DFT results

Q: What does DFT-r2SCAN give for Ba2HfOS3 in Immm, #71 ((001) plane strained biaxially by -1%)?
A: The average volume per atom is 24 Å3/atom.

Task: estimate the DFT-r2SCAN result for A15 V3Pd in Pm-3n (+3.38% shear strain between [001] and [110]).
Answer: calculated band gap 0.0 eV
In experiments on unstrained V3Pd (A15, Pm-3n), the band gap is 0 eV (a metal, no gap).

Task: estimate the DFT-HSE06 result for CsK2RhO2 in I4/mmm, #139 ((001) plane strained biaxially by +1%).
Answer: magnetization M 0.3 μB per atom

Q: What does WC give for YAlN2 in C2/m, #12?
A: The orientationally averaged effective hole mass (harmonic average) is 0.377 m0.

Q: What does DFT-PBEsol give for LaCdIn5 in P4/mmm, #123?
A: The softest optical mode frequency at q = 0 (negative if unstable) is 39.87 cm-1.

Task: estimate the PET-OMAD-S (machine-learned potential) result for Sr2CdAg4Ga3 in P-4m2, #115 (remark: without LO-TO splitting).
Answer: ω_max(Γ) 188 cm-1

Task: estimate the DFT-r2SCAN result for CoInAl2 in Cmcm, #63.
Answer: Debye temperature from elastic constants 381.9 K

Q: What does MACE-MPA-0 (machine-learned potential) give for Sc2SbAs in R-3m (remark: without LO-TO splitting)?
A: The ω_max(Γ) is 241 cm-1.

Task: estimate the DFT (LDA) result for C10H10Cl2HgN6O2 in P-1 (at 6 GPa).
Answer: m_e* 3.89 m0

Q: What does BEEF-vdW give for HfCoPdIn in P-43m, #215?
A: The spin polarization P close to the Fermi level is -7.78 %.

Q: What does r2SCAN+SOC give for ZrTaNb6 in Amm2, #38 (+2.4% shear deformation between [001] and [010])?
A: The electronic density of states near the Fermi level (within about 0.2 eV) is 1.432 states/eV per atom.

Q: What does DFT-r2SCAN give for Rb3TcO4 in I-42m (-2% uniaxial strain along [100])?
A: The E_strained − E_unstrained is 1.338 meV/atom and the uniaxial stress σ (positive in tension) is -0.984 GPa.

Task: estimate the PET-OMat-S (machine-learned potential) result for Sc4ZnAuAg6 in I4mm, #107 (remark: without LO-TO splitting).
Answer: ω_max(Γ) 222 cm-1

Task: estimate the MACE-MPA-0 (machine-learned potential) result for LaCu7O12 in Im-3 (remark: without LO-TO splitting).
Answer: ω_max(Γ) 503 cm-1

Q: What does revTPSS give for Mg3IrO6 in R-3, #148 ((0001) plane strained biaxially by +2%)?
A: The average volume per atom is 11 Å3/atom.

Task: estimate the MGGAC result for Cu3ZnAl2 in Imma (-3.6% biaxial strain in the (001) plane).
Answer: electronic density of states near the Fermi level (within about 0.4 eV) 0.167 states/eV per atom

Task: estimate the DFT-PBEsol result for Pd3Sn4 in R-3m, #166.
Answer: calculated band gap 0.0 eV

Task: estimate the DFT-r2SCAN result for Hf3ZrIn2C2 in P-3m1 (P-3m1 order with 17% unlike pairs).
Answer: formation energy -0.9 eV atom⁻¹

Task: estimate the MS-PBEl result for chalcopyrite silver gallium ditelluride ((001) plane strained biaxially by +0.5%).
Answer: calculated band gap 0.4 eV
Experimentally, unstrained AgGaTe2 (I-42d) has a band gap of 1.36 eV.

Q: What does HSE06@PBE give for dimercury sulfate in P2/c, #13 (-2.4% [010] uniaxial strain, lateral dimensions fixed)?
A: The calculated smallest valence-to-conduction band gap at the same k-point is 4.051 eV.

Q: What does HSE06+D3 give for Zr2TiPtS8 in P2/m, #10 (uniaxially strained by +3.6% along [010])?
A: The lattice parameter a is 6.100 angstrom, the unit cell dimension b is 3.689 angstrom, the lattice parameter c is 11.54 angstrom, the volumetric mass density is 4.359 g/cc, the nearest-neighbor distance averaged over all atoms is 2.470 angstrom and the shortest Ti nearest-neighbour distance is 2.450 angstrom.

Task: estimate the DFT-HSE06 result for GaAl4P2As3 in R3m, #160 (+3.6% shear deformation between [11-20] and [0001]).
Answer: calculated smallest valence-to-conduction band gap at the same k-point 2.467 eV, E_strained − E_unstrained 3.779 meV/atom and shear stress τ 1.533 GPa

Task: estimate the PBEsol+SOC result for NbPt2Ni in I4/mmm, #139.
Answer: electronic density of states near the Fermi level (within about 0.2 eV) 0.494 states/eV per atom

Task: estimate the DFT-r2SCAN result for WV2C in Cmcm, #63 (fixed NbV2C cell).
Answer: nearest-neighbor distance averaged over all atoms 2.245 angstrom and average W-site bond length (15 nearest neighbors) 2.770 angstrom

Q: What does LAK give for Mo4GaGeC2 in P-6m2, #187?
A: The electronic density of states near the Fermi level (within about 0.2 eV) is 0.488 states/eV per atom.

Task: estimate the MACE-MPA-0 (machine-learned potential) result for YGeNO2 in I2_12_12_1, #24.
Answer: softest optical mode frequency at q = 0 (negative if unstable) 75.28 cm-1

Task: estimate the r2SCAN+D3(BJ) result for calcium boride in Pm-3m, #221.
Answer: Hill shear modulus 93.58 GPa, Hill Young's modulus E_H 234.3 GPa, elastic modulus C11 459.9 GPa, elastic modulus C12 6.29 GPa, elastic modulus C44 46.69 GPa and Poisson's ratio (Voigt–Reuss–Hill average) 0.252
When it is measured, the Young's modulus is 451 GPa (298 K).

Task: estimate the DFT-HSE06 result for MgLu2HfO6 in R3, #146.
Answer: calculated band gap 6.4 eV

Task: estimate the HSE03+SOC result for In8AlGaP6Sb4 in C2, #5.
Answer: calculated band gap 0.4 eV

Q: What does GAM give for Y2AsSb in R-3m, #166?
A: The formation energy is -0.8 eV atom⁻¹.

Q: What does MS1 give for Cd2Zn2S3Se in R3m, #160?
A: The calculated band gap is 1.6 eV.

Q: What does TASK give for K4Te3Se in Pm, #6?
A: The absorption edge at α = 10 μm⁻¹ is 2.252 eV, the power reflection coefficient at 589 nm is 23.10 %, the n(589 nm) is 2.850, the extinction coefficient at 589 nm is 0.043, the n(193 nm) is 2.067 and the extinction coefficient at 193 nm is 0.417.